DFT results

GeSiTe3 in P21/c, temperature: 300; Boltzmann equation in r²SCAN+D4; mean κ_lat at T = 300 K obtained by solving the phonon Boltzmann equation with r2SCAN force constants: 0.61 W/m·K; lattice thermal conductivity along the least conductive direction at 300 K (dispersion-corrected r2SCAN): 0.379 W/m·K; anisotropy factor κ_lat(max)/κ_lat(min) at T = 300 K from the BTE with the r2SCAN meta-GGA: 2.72; mean fractional phonon linewidth ⟨Γ/ω⟩ at T = 300 K from vdW-corrected r²SCAN: 2.6 %; off-diagonal fraction κOD/κL at 300 K (BTE, r2SCAN): 14.34 %
CuMg2InSe4 in Cm; r2SCAN meta-GGA; mass density: 4.43 g cm⁻³; energy above the convex hull of competing phases: 34 meV/atom; crystal binding energy relative to isolated atoms: 3.46 eV per atom
Ba3Au4Sn4 in Immm; GGA-PBEsol; formation enthalpy: -0.7 eV per atom
CaNb2O6 in Pbcn; GGA-PBEsol; mass density: 4.78 g cm⁻³; energy above the convex hull of competing phases: -20 meV/atom [experiment: density = 4.7 g/cm³ (orthorhombic, single crystal, directly measured, not X-ray, direct density measurement)]
LuInO3 in P63cm; r²SCAN, without spin-orbit coupling, over all directions; electron effective mass: 0.36 m_0
KTbTe4 in P4/nbm; r2SCAN meta-GGA; volume per atom: 35 A^3/atom
andalusite (Al2SiO5); r²SCAN+rVV10; formation enthalpy: -3.2 eV per atom [experiment: formation enthalpy = -2592 kJ/mol (298 K, NIST-JANAF thermochemical tables)]
Sc5P4Se in I4/m; r2SCAN meta-GGA; bulk resistivity at room temperature: 15 micro-ohm cm
Tl4SnSe4 in P21/c; HSE06 hybrid DFT; minimum vertical separation between the two lowest conduction bands near the CBM (HSE06, up to 5 eV): 0.00 eV
Cd3BeTe4 in I-42m; DD-r²SCANH with spin-orbit coupling; excess of the smallest direct bandgap over the fundamental bandgap at the DD-r2SCANH level: 0.00 eV
Rb2Sc2In2O7 in P-31m; r2SCAN meta-GGA; G: 47 GPa; elastic modulus (E): 122 GPa
LiTiPd6 (100) surface in Fm-3m; r2SCAN meta-GGA; E_surf: 1.7 J/m^2
BaRhCd in C2/m; r2SCAN meta-GGA; theoretical band gap: 0.0 eV
NaV2O4 in C2/c; r²SCAN+U; formation enthalpy: -2.4 eV per atom
As4S4 in C2/c, (102) surface; r²SCAN+rVV10; E_surf: 0.2 J/m^2
hexagonal perovskite Ba5Nb4O15; HSE06 hybrid DFT; formation enthalpy: -3.0 eV per atom
FeO (iron monoxide) in C2/c, temperature: 300, grain: 1; HSE06 hybrid DFT (remark: without scattering by spins); lattice thermal conductivity along the most conductive direction at 300 K from the Boltzmann transport equation with HSE06: 9.39 W/m·K; average isotopically pure lattice thermal conductivity at 300 K (BTE, HSE06): 8.17 W/m·K; lattice thermal conductivity along the a axis at 300 K from the Boltzmann transport equation with HSE06: 8.07 W/m·K; BTE-calculated LTC along the b axis at 300 K using HSE06: 8.95 W/m·K; κL,c (300 K, BTE, HSE06): 6.39 W/m·K [experiment: FeO (Fm-3m): thermal conductivity = 2.3 W/(m K) (polycrystal, 298 K, laser flash); FeO (wustite, Fm-3m): thermal conductivity = 10 W/(m K) (296 K)]
Co5B2P in I4/mcm; r2SCAN meta-GGA; volume per atom: 9 A^3/atom
NaSrAs (20-21) surface in P-62m; r2SCAN meta-GGA; E_surf: 0.7 J/m^2
Ga3AlN4 in Pmn21; MPB, on r²SCAN with the gap of HSE06; smallest distance between the centers of two waveguides for 532 nm light: 773 nm
Sr2Ga in C2/m; phonons alone in r²SCAN, at 300 K; conduction-electron mean free path at 300 K calculated with r2SCAN plus any correction for spin-orbit interaction: 6.5 nm; resistivity due to phonon scattering at 300 K, calculated with the r2SCAN functional and any correction for spin-orbit interaction: 72.67 micro-ohm cm
olivine dimagnesium silicate, temperature: 300; r2SCAN meta-GGA; κL along c at 300 K (r2SCAN-BTE): 13.83 W/m·K [experiment: thermal conductivity = 5.06 W/(m K) (forsterite)]
CoAs2O6 in P-31m; r²SCAN+U; MFP above which phonons contribute half of κL at 300 K from the Boltzmann transport equation with r²SCAN+U: 49.7 nm; relative weight of four-phonon processes in the scattering of heat-conducting phonons at 300 K (r2SCAN+U Boltzmann transport): 4.5 %
TiSnO4 in Cmmm; strained cells' levels (r²SCAN, without spin-orbit coupling); valence-band deformation potential: 1.2 eV
Ba2Pd2Sn (001) surface in Immm; r²SCAN+rVV10; E_surf: 0.7 J/m^2
Cu2MgSiSe4 in Pmn21; r²SCAN+rVV10; κ_lat along the a axis at 300 K from the phonon Boltzmann equation in r2SCAN: 3.75 W/m·K; κph(300 K) parallel to b from the Peierls–Boltzmann equation at the r²SCAN level: 2.99 W/m·K; κL along c at 300 K (r2SCAN-BTE): 3.68 W/m·K; thermal-conductivity-weighted median phonon mean free path at 300 K from r2SCAN BTE calculations: 115.8 nm; average lattice thermal conductivity κL at 300 K without isotope scattering (Boltzmann transport equation, r2SCAN): 3.52 W/m·K; Γ_4ph/Γ_total of heat-carrying phonons at 300 K (r2SCAN, BTE): 13.6 %
ZnAlPS in R3m; r2SCAN meta-GGA; theoretical band gap: 2.6 eV
Sr2Mn2CuAs2O2 in I-4m2; r2SCAN meta-GGA; volume per atom: 17 A^3/atom
YMoN3 in C2/c; HSE06 hybrid DFT; lattice thermal conductivity along the most conductive direction at 300 K from the Boltzmann transport equation with HSE06: 9.79 W/m·K
Cs3AlO3 in P21/c; r²SCAN0; static εr: 11
Bi6ZrO12 in R-3; HSE06 hybrid DFT; volume per atom: 15 A^3/atom
TlSn2Te3 in Immm; r²SCAN+rVV10; mass density: 7.17 g cm⁻³; energy above the convex hull of competing phases: 21 meV/atom; crystal binding energy relative to isolated atoms: 3.08 eV per atom; electronic density of states at the Fermi level N(EF): 0.48 per eV per atom